DFT results

Formula, Space group, System, Theory, Remark, Result, experiment
MnP-type FeAs, Pnma, +0.8% biaxial strain in the (001) plane, MACE-MPA-0 (machine-learned potential), -, mean atomic volume 13.3 Å3/atom, unstrained FeAs (Pnma): volume = 13.82 Å³/atom (diffraction)
Au4Cd6Rb, P-6m2, -, DFT (r2SCAN), -, ρ_calc 10.21 g/cm^3; average nearest-neighbour interatomic distance 2.880 angstrom; lattice parameter a 7.973 angstrom; lattice parameter c 4.573 angstrom; mean first-shell distance at the Cd site 3.038 angstrom, -
W2S3Se, P3m1, -, LDA (VWN), -, calculated smallest valence-to-conduction band gap at the same k-point 1.434 eV, -
HfWTi2O8, Pmmm, -, hybrid DFT (HSE06), -, calculated band-gap energy 0.00 eV, -
C4N2Nb3Ta3, Pm, +3% [001] uniaxial strain, DFT (PBE), -, lattice parameter a 5.321 angstrom; lattice constant b 2.950 angstrom; lattice parameter c 9.305 angstrom; ρ_calc 10.21 g/cm^3; average nearest-neighbour interatomic distance 2.130 angstrom; shortest Nb–X distance (X in the first shell) 2.067 angstrom, -
HfO9Sr3Ti2, Cmmm, (001)-plane biaxial strain: +2%, DFT (PBEsol), -, lattice parameter a 5.708 angstrom; lattice constant b 17.13 angstrom; lattice parameter c 3.945 angstrom; ρ_calc 5.865 g/cm^3; average nearest-neighbour interatomic distance 2.122 angstrom; shortest O–X distance (X in the first shell) 1.959 angstrom, -
c-BN, -, -, HSE06@PBE, -, calculated band-gap energy 5.87 eV, band gap = 6.4 eV (cubic)
NbO5V, Cm, (001)-plane biaxial strain: +0.8%, HSEsol, -, calculated smallest valence-to-conduction band gap at the same k-point 3.288 eV, -
HfZr, R-3m, -, DFT (PBEsol), -, D(E) averaged from about 0.2 eV below to about 0.2 eV above EF 1.439 states/eV per atom; Fermi-surface average of vF 4.734 10⁵ m/s, -
CdHgSSe, P3m1, -, DFT (PBE), without LO-TO splitting, top zone-centre optical mode 232 1/cm, -
GdGe2Ru2, I4/mmm, -, PET-OMat-S (machine-learned potential), -, enthalpy of formation -0.63 eV per atom, -
CoRu, P3m1, (0001)-plane biaxial strain: -1%, DFT (PBEsol), -, magnetic moment per atom 0.53 Bohr magnetons per atom, -
GeO4Si, Cc, -, MACE-MPA-0 (machine-learned potential), -, mean atomic volume 19.1 Å3/atom, -
Zn5S3SeTe, C222, -, DFT (PBEsol), -, mean atomic volume 21.4 Å3/atom, -
Be, P63/mmc, P = 4 GPa, DFT (PBEsol), -, ΔV/V0 -3.021 %, -
ClNi3PSn2, R3m, -1% [11-20] uniaxial strain, DFT (PBE), -, average transverse strain 0.300 %, -